Calculated properties

An isolated sheet of FeC2N2Te2 [C2/m] (layer number N = 1) was studied in DFT (LDA), where its mh* (harmonic average over directions) equals 1.400 m₀.
Within PET-MAD-S 1.6 (machine-learned potential), AlInGa6As8 [I-42m] is found to have an incompressibility of 62 GPa.
wurtzite ZnO [P63mc] was studied in DFT-PBEsol, where its calculated width of the largest electronic gap close to EF equals 0.704 eV and its calculated HOMO-LUMO energy gap ΔEHL equals 0.704 eV. As measured, it has a band gap of 3.2 eV (wurtzite).
Within DFT-PBEsol, GaAlNSb [P2221] is found to have a crystal density of 5.285 g/cc, an avg. NN distance rNN of 2.137 Å, an a of 4.863 Å, a lattice parameter b of 6.127 Å, a lattice parameter c of 4.903 Å and a mean interatomic distance between nitrogen and its 4 nearest neighbouring atoms of 1.954 Å.
A (11-20) slab of rhombohedral BiAlO3 [R3c] (thickness t = 8.1 Å) was studied in DFT-PBEsol (remark: doubtful: it includes the strain energy of another functional's geometry), where its surface energy per unit area equals 1.32 J/m2.
Within HSE06@PBE, In5GaSe6 [Cm] is found to have a calculated energy gap of 1.05 eV.
Within rVV10, MgSn3O4 [Amm2] is found to have a formation enthalpy of -1.68 eV per atom.
Within HSE06@PBE, a sheet of Sb2SSeI2 [Pmc21] (2 layers) is found to have an electron affinity (EA) of 4.37 eV.
GaVC2 [P63mc] was studied in PW91, where its me* equals 0.63 m₀.
Within HSE06@PBE, a neutral O vacancy (site 1 of 2) in SiO2 [Pna21] (24-atom cell) is found to have a calculated width of the largest electronic gap close to EF of 6.844 eV and a calculated HOMO-LUMO energy gap ΔEHL of 6.844 eV. Measurements on undoped SiO2 (amorphous) find a band gap of 8.8 eV (photoconductivity threshold taken as the gap).
A (1 1 1) slab of CuAl3 [Pm-3m] (thickness t = 11.2 Å) was studied in DFT-PBE, where its E_vac − EF equals 3.94 eV.
Within DFT (LDA), gallium on the germanium site in Li2SrGeS4 [I-42m] (+0.8% biaxial strain in the (001) plane, 1/4 doping) is found to have an a of 6.505 Å, a lattice parameter c of 7.468 Å and a relative change in mean atomic volume of -0.567 %.
Within DFT-PBE, a (11-20) slab of CoFe [P-6m2] (thickness t = 3.6 Å) is found to have an electronic DOS in a window of about ±0.2 eV centered on the Fermi energy of 0.994 states/eV per atom and a spin polarization P close to the Fermi level of -50.79 %.
A (0 1 0) slab of ordered Hf0.5Zr0.5O2 [P21/m] (thickness t = 7.2 Å) was studied in DFT-PBE (remark: doubtful: it includes the strain energy of another functional's geometry), where its surface energy per unit area equals 0.93 J/m2.
Within AM05+U, HfW2TiO8 [Pmmm] is found to have an electronic DOS in a window of about ±0.4 eV centered on the Fermi energy of 0.602 states/eV per atom.
Within DFT-PBE, a (0 1 0) slab of ordered Sc0.5In0.5N [Cmmm] (thickness t = 11.5 Å) is found to have a calculated direct band gap of 0.736 eV.
Within DFT-HSE06, a (1 1 0) slab of AlAs (thickness t = 4.0 Å) is found to have a calculated direct band gap of 2.892 eV. When bulk AlAs (F-43m) is measured, the smallest direct gap is 3.13 eV (Γ point).
Zr substituting for Al (site 1 of 3) in InAl3O6 [R3] (1 in 12) was studied in r²SCAN+rVV10+SOC (remark: doubtful: it includes the strain energy of another functional's geometry), where its ΔE_sub equals 2.12 eV.
A (11-20) slab of Ga2AlAs3 [P3m1] (thickness t = 8.1 Å) was studied in DFT (LDA) (remark: doubtful: it includes the strain energy of another functional's geometry), where its surface energy per unit area equals 0.84 J/m2.
Within DFT-PBE, a neutral O vacancy in CdO [Fm-3m] (32-atom cell) is found to have an average outward breathing displacement of the defect's nearest neighbours of -0.003 Å and a max. displacement of host atoms of 0.020 Å.
A neutral Li interstitial in graphite (C) [P63/mmc] (48-atom cell, from the pure elements) was studied in r²SCAN+rVV10 (remark: doubtful), where its formation energy E_f equals 0.06 eV.
Within DFT-PBEsol, InGaPSb [R3m] is found to have an atomic volume of 27.1 A^3/atom.
Ga substituting for Zn (site 3 of 4) in MgZn4O5 [Cm] (1 in 12) was studied in PBEsol+D3(BJ), where its calculated width of the largest electronic gap close to EF equals 1.138 eV and its calculated HOMO-LUMO energy gap ΔEHL equals 0.000 eV. Experimentally, Mg0.2Zn0.8O (wurtzite, P63mc) has a band gap of 3.58 eV (film, 300 K, UV-Vis transmittance and reflectance).
Within HSEsol, SiGe2N4 [I-42d] (remark: doubtful: it includes the strain energy of another functional's geometry) is found to have a mixing energy relative to Si3N4 and Ge3N4 in the I-43d structure of -4.452 meV/atom.